When Mn2Fe3Al4 in I4/mmm (no spin) is calculated with DFT (r2SCAN), the heat of formation is -0.05 eV/atom.
We ran DFT (r2SCAN) on YNiIn₂ in Cmcm and found that its heat of formation is -0.54 eV/atom.
We ran DFT (r2SCAN) on Fe₂CoGa in F4̄3m and found that its heat of formation is -0.12 eV/atom.
We ran DFT (r2SCAN) on Bi₃ScO₆ in R3̄ and found that its heat of formation is -1.82 eV/atom.
We ran DFT (r2SCAN) on Ba₂Ti₅O₉ in P4/mmm and found that its heat of formation is -3.14 eV/atom.
When scheelite-type AgTcO₄ is calculated with DFT (r2SCAN), the heat of formation is -1.23 eV/atom.
When Fe21Al2B6 in Fm-3m is calculated with DFT (r2SCAN), the heat of formation is -0.16 eV/atom.
We ran DFT (r2SCAN) on CeCo4B4-type YRh₄B₄ and found that its heat of formation is -0.64 eV/atom.
We ran DFT (r2SCAN) on Sr2NI in R-3m and found that its heat of formation is -1.30 eV/atom.
We ran r²SCAN+rVV10 on Y₄BiTe₃ in I4/mmm and found that its heat of formation is -1.46 eV/atom.
We ran DFT (r2SCAN) on BaZnGe in P63/mmc (no spin) and found that its heat of formation is -0.60 eV/atom.
We ran DFT (r2SCAN) on AgCdF₃ in R3c and found that its heat of formation is -1.92 eV/atom.
When BaRu6Rh6Si6 in R-3m (no spin) is calculated with DFT (r2SCAN), the heat of formation is -0.56 eV/atom.
As measured, Pd3In7 (Im-3m) has a formation enthalpy of -430 kJ/mol (at 300 K, by direct drop calorimetry). We ran DFT (r2SCAN) on Pd3In7 in Im-3m and found that its heat of formation is -0.46 eV/atom.
Experiment gives PbI2 (P-3m1) a formation enthalpy of -41.85 kcal/mol (CdI2 type, 298 K). We ran r²SCAN+rVV10 on 2H-PbI₂ and found that its heat of formation is -0.73 eV/atom.
We ran DFT (r2SCAN) on Sr₂LaRuO₆ in R3̄ and found that its heat of formation is -2.62 eV/atom.